Computed values

Task: estimate the HSE06 result for spinel CdCr2Se4 (space group Fd-3m).
Answer: clamped-ion dielectric permittivity ε(∞) 8.77, refractive index (RI) 2.96, refractive index anisotropy (Δn) 0.000, normal-incidence reflectance below the band gap 0.245 and αe 27.2 Å³ per formula unit
As measured, it has an electronic permittivity of 11.3 (spinel, 80 K) and a refractive index of 3.02 (spinel, 298 K).

Q: What does HSE06 give for Ba2SrRuO6 (space group I4/m)?
A: The clamped-ion dielectric permittivity ε(∞) is 4.91, the refractive index (RI) is 2.22, the refractive index anisotropy (Δn) is 0.047, the normal-incidence reflectance below the band gap is 0.143 and the αe is 21.0 Å³ per formula unit.

Q: What does r2SCAN and HSE06 give for alpha-Cu3(AsO4)2 (space group P21/c)?
A: The clamped-ion dielectric permittivity ε(∞) is 3.72, the ionic dielectric constant ε_ion is 6.14, the refractive index (RI) is 1.93, the refractive index anisotropy (Δn) is 0.083, the normal-incidence reflectance below the band gap is 0.100 and the αe is 16.8 Å³ per formula unit.
Measurements on it find a refractive index of 1.9 (lammerite, at 589 nm).

Task: estimate the HSE06 result for Cu2MoS4 (space group P-42m).
Answer: clamped-ion dielectric permittivity ε(∞) 5.79, refractive index (RI) 2.41, refractive index anisotropy (Δn) 0.435, normal-incidence reflectance below the band gap 0.170 and αe 21.8 Å³ per formula unit

Q: What does r2SCAN give for Y2GeO4(CO3) (space group P-1)?
A: The clamped-ion dielectric permittivity ε(∞) is 3.42, the ionic dielectric constant ε_ion is 8.15, the refractive index (RI) is 1.85, the refractive index anisotropy (Δn) is 0.082, the normal-incidence reflectance below the band gap is 0.089 and the αe is 14.0 Å³ per formula unit.

Task: estimate the r2SCAN result for Bi2Ge2O7 (space group C2/m).
Answer: clamped-ion dielectric permittivity ε(∞) 4.36, ionic dielectric constant ε_ion 15.9, refractive index (RI) 2.09, refractive index anisotropy (Δn) 0.145, normal-incidence reflectance below the band gap 0.124 and αe 20.5 Å³ per formula unit

Task: estimate the r2SCAN result for brookite (TiO2).
Answer: clamped-ion dielectric permittivity ε(∞) 6.37, ionic dielectric constant ε_ion 55.4, refractive index (RI) 2.52, refractive index anisotropy (Δn) 0.118, normal-incidence reflectance below the band gap 0.187 and αe 4.93 Å³ per formula unit
Experimentally, it has a refractive index of 2.6 (brookite, at 589 nm, single listed value) and a size of the birefringence of 0.122 (brookite, single crystal, at 589 nm). Experimentally, TiO2 (rutile, P42/mnm) has an electronic permittivity of 7 (single crystal, direction not clearly stated).

Q: What does r2SCAN and r2SCAN+rVV10 give for Ge3Sb2O9 (space group P63/m)?
A: The clamped-ion dielectric permittivity ε(∞) is 3.55, the ionic dielectric constant ε_ion is 4.76, the refractive index (RI) is 1.88, the refractive index anisotropy (Δn) is 0.067, the normal-incidence reflectance below the band gap is 0.094 and the αe is 22.6 Å³ per formula unit.

Task: estimate the HSE06 result for Ba3P4O13 (space group P-1).
Answer: clamped-ion dielectric permittivity ε(∞) 2.60, refractive index (RI) 1.61, refractive index anisotropy (Δn) 0.022, normal-incidence reflectance below the band gap 0.055 and αe 25.2 Å³ per formula unit

Q: What does HSE06 give for RbAuSe (space group Cmcm)?
A: The clamped-ion dielectric permittivity ε(∞) is 4.40, the refractive index (RI) is 2.10, the refractive index anisotropy (Δn) is 0.458, the normal-incidence reflectance below the band gap is 0.126 and the αe is 11.9 Å³ per formula unit.

Task: estimate the r2SCAN result for Ca2SnO4 (space group Pbam).
Answer: clamped-ion dielectric permittivity ε(∞) 3.66, ionic dielectric constant ε_ion 8.02, refractive index (RI) 1.91, refractive index anisotropy (Δn) 0.058, normal-incidence reflectance below the band gap 0.098 and αe 10.2 Å³ per formula unit

Task: estimate the r2SCAN and r2SCAN+rVV10 result for B2 BaTe.
Answer: clamped-ion dielectric permittivity ε(∞) 7.12, ionic dielectric constant ε_ion 15.7, refractive index (RI) 2.67, refractive index anisotropy (Δn) 0.000, normal-incidence reflectance below the band gap 0.207 and αe 12.0 Å³ per formula unit
In experiments on BaTe (Fm-3m), the refractive index is 2.44 (at 589 nm). In experiments on BaTe (rock-salt, Fm-3m), the electronic permittivity is 5.3.

Task: estimate the HSE06 result for SrCuScSe3 (space group Cmcm).
Answer: clamped-ion dielectric permittivity ε(∞) 7.05, refractive index (RI) 2.66, refractive index anisotropy (Δn) 0.231, normal-incidence reflectance below the band gap 0.205 and αe 21.8 Å³ per formula unit

Q: What does HSE06 give for CoPt3O8 (space group R-3m)?
A: The clamped-ion dielectric permittivity ε(∞) is 7.34, the refractive index (RI) is 2.71, the refractive index anisotropy (Δn) is 1.298, the normal-incidence reflectance below the band gap is 0.212 and the αe is 22.1 Å³ per formula unit.

Q: What does HSE06 give for orthorhombic CaTiO3 (space group Pnma)?
A: The clamped-ion dielectric permittivity ε(∞) is 5.01, the refractive index (RI) is 2.24, the refractive index anisotropy (Δn) is 0.008, the normal-incidence reflectance below the band gap is 0.146 and the αe is 7.61 Å³ per formula unit.
As measured, it has an electronic permittivity of 5.7 (single crystal, infrared reflectivity fit), a refractive index of 2.35 (average over directions) and a size of the birefringence of 0.017 (perovskite, at 589 nm).

Task: estimate the HSE06 result for BaSiN2 (space group Cmce).
Answer: clamped-ion dielectric permittivity ε(∞) 4.67, refractive index (RI) 2.16, refractive index anisotropy (Δn) 0.061, normal-incidence reflectance below the band gap 0.135 and αe 8.01 Å³ per formula unit

Task: estimate the r2SCAN result for La2Zr2O7 (space group Cmc21).
Answer: clamped-ion dielectric permittivity ε(∞) 4.41, ionic dielectric constant ε_ion 34.0, refractive index (RI) 2.10, refractive index anisotropy (Δn) 0.047, normal-incidence reflectance below the band gap 0.126 and αe 20.7 Å³ per formula unit

Q: What does HSE06 give for NaGaGe2O6 pyroxene?
A: The clamped-ion dielectric permittivity ε(∞) is 3.16, the refractive index (RI) is 1.78, the refractive index anisotropy (Δn) is 0.018, the normal-incidence reflectance below the band gap is 0.078 and the αe is 11.4 Å³ per formula unit.

Q: What does HSE06 give for La3InS6 (space group P21212)?
A: The clamped-ion dielectric permittivity ε(∞) is 6.58, the refractive index (RI) is 2.57, the refractive index anisotropy (Δn) is 0.062, the normal-incidence reflectance below the band gap is 0.193 and the αe is 37.8 Å³ per formula unit.

Task: estimate the HSE06 result for NaTm(SO4)2 (space group P21/m).
Answer: clamped-ion dielectric permittivity ε(∞) 2.52, refractive index (RI) 1.59, refractive index anisotropy (Δn) 0.057, normal-incidence reflectance below the band gap 0.052 and αe 12.0 Å³ per formula unit

Q: What does r2SCAN give for Zn3In2O6 (space group R3m)?
A: The clamped-ion dielectric permittivity ε(∞) is 4.46, the ionic dielectric constant ε_ion is 9.08, the refractive index (RI) is 2.11, the refractive index anisotropy (Δn) is 0.019, the normal-incidence reflectance below the band gap is 0.128 and the αe is 17.9 Å³ per formula unit.

Q: What does HSE06 give for InAlAs2 (space group R3m)?
A: The clamped-ion dielectric permittivity ε(∞) is 9.48, the refractive index (RI) is 3.08, the refractive index anisotropy (Δn) is 0.025, the normal-incidence reflectance below the band gap is 0.260 and the αe is 17.8 Å³ per formula unit.

Task: estimate the r2SCAN and r2SCAN+rVV10 result for In2GeTe6 (space group C2/c).
Answer: clamped-ion dielectric permittivity ε(∞) 11.0, ionic dielectric constant ε_ion 21.4, refractive index (RI) 3.32, refractive index anisotropy (Δn) 0.928, normal-incidence reflectance below the band gap 0.288 and αe 62.2 Å³ per formula unit

Q: What does HSE06 give for Li2PbO3 (space group C2/c)?
A: The clamped-ion dielectric permittivity ε(∞) is 4.05, the refractive index (RI) is 2.01, the refractive index anisotropy (Δn) is 0.195, the normal-incidence reflectance below the band gap is 0.113 and the αe is 7.82 Å³ per formula unit.

Task: estimate the r2SCAN result for Na5Er4Si4O16F (space group I-4).
Answer: clamped-ion dielectric permittivity ε(∞) 2.95, ionic dielectric constant ε_ion 8.30, refractive index (RI) 1.72, refractive index anisotropy (Δn) 0.014, normal-incidence reflectance below the band gap 0.070 and αe 33.1 Å³ per formula unit

Q: What does r2SCAN and r2SCAN+rVV10 give for K2GeAs2 (space group Ibam)?
A: The clamped-ion dielectric permittivity ε(∞) is 6.12, the ionic dielectric constant ε_ion is 4.29, the refractive index (RI) is 2.47, the refractive index anisotropy (Δn) is 0.661, the normal-incidence reflectance below the band gap is 0.180 and the αe is 22.7 Å³ per formula unit.

Task: estimate the HSE06 result for Li2CrF6 (space group P21/c).
Answer: clamped-ion dielectric permittivity ε(∞) 2.42, refractive index (RI) 1.55, refractive index anisotropy (Δn) 0.023, normal-incidence reflectance below the band gap 0.047 and αe 7.03 Å³ per formula unit

Q: What does HSE06 give for LiNb3O8 (space group Cm)?
A: The clamped-ion dielectric permittivity ε(∞) is 4.20, the refractive index (RI) is 2.05, the refractive index anisotropy (Δn) is 0.128, the normal-incidence reflectance below the band gap is 0.118 and the αe is 19.7 Å³ per formula unit.

Task: estimate the HSE06 result for CaTi(PO4)2 (space group C2/m).
Answer: clamped-ion dielectric permittivity ε(∞) 3.20, refractive index (RI) 1.79, refractive index anisotropy (Δn) 0.088, normal-incidence reflectance below the band gap 0.080 and αe 14.8 Å³ per formula unit

Task: estimate the HSE06 result for double perovskite Ba2ScTaO6 (space group Fm-3m).
Answer: clamped-ion dielectric permittivity ε(∞) 4.28, refractive index (RI) 2.07, refractive index anisotropy (Δn) 0.000, normal-incidence reflectance below the band gap 0.121 and αe 17.4 Å³ per formula unit

Task: estimate the r2SCAN result for K2SO3 (space group P-3m1).
Answer: clamped-ion dielectric permittivity ε(∞) 2.40, ionic dielectric constant ε_ion 4.45, refractive index (RI) 1.55, refractive index anisotropy (Δn) 0.034, normal-incidence reflectance below the band gap 0.046 and αe 8.08 Å³ per formula unit

Q: What does HSE06 give for Ca3ZnCoO6 (space group C2/c)?
A: The clamped-ion dielectric permittivity ε(∞) is 4.48, the refractive index (RI) is 2.12, the refractive index anisotropy (Δn) is 0.140, the normal-incidence reflectance below the band gap is 0.128 and the αe is 16.0 Å³ per formula unit.